DFT results

When the nickel niobium selenide Ni2NbSe3 [P21/m] is calculated with r2SCAN+rVV10, the volumetric mass density is 6.45 g/cm^3, the energy relative to competing phases is 17 meV/atom, the E_coh is 4.74 eV per atom and the D(EF) is 0.59 per eV per atom.
We ran r²SCAN on intermetallic KZnBi2 [I4/mmm] and found that its volumetric mass density is 6.49 g/cm^3, its E_coh is 1.95 eV per atom and its D(EF) is 0.31 per eV per atom.
We ran PBEsol+U+V (U and V by linear response) on MnCuP [P42/mmc] (element: Mn) and found that its largest magnetic moment on any atom calculated with PBEsol+U+V is 4.02 μB.
When Na4P2S7 [Cm] is calculated with HSE, the calculated Eg^dir is 3.28 eV.
When CFMgO3Rb (P-62m) is measured, the volume is 13.21 Å³/atom (293 K, diffraction). We ran HSE on CFMgO3Rb [P-6c2] and found that its average volume per atom is 14.1 A^3/atom.
We ran r²SCAN on SrGeN2 [I-4m2] and found that its average volume per atom is 13.1 A^3/atom.
In experiments on NaO3Sb (R-3), the band gap is 3.6 eV (ilmenite). When ilmenite NaO3Sb is calculated with GGA-PBE, the calculated E_gap is 2.67 eV.
When In2Se4Zn (defect chalcopyrite, I-4) is measured, the density is 5.44 g/cm³. When defect stannite In2Se4Zn is calculated with r²SCAN, the volumetric mass density is 5.26 g/cm^3, the energy relative to competing phases is -20 meV/atom and the E_coh is 3.10 eV per atom.
We ran r2SCAN+U on CrFO [P42/m] and found that its maximum local magnetic moment is 2.41 μB, its saturation magnetization is 1.10 T and its energy advantage of parallel spin alignment over the best alternative arrangement is 1 meV per magnetic atom.
When CsInBr2 [Pmc21] is calculated with r2SCAN+rVV10, the volumetric mass density is 4.73 g/cm^3 and the E_coh is 2.96 eV per atom.
When the radium lanthanum bismuth oxide Ra2LaBiO6 [P-3m1] is calculated with r2SCANh, the total magnetic moment per atom is 0.00 μ_B/atom.
In the lab, IInSe (I41/a) shows a volume of 36.45 Å³/atom (diffraction). When IInSe [R3m] is calculated with r2SCAN+rVV10, the average volume per atom is 34.1 A^3/atom.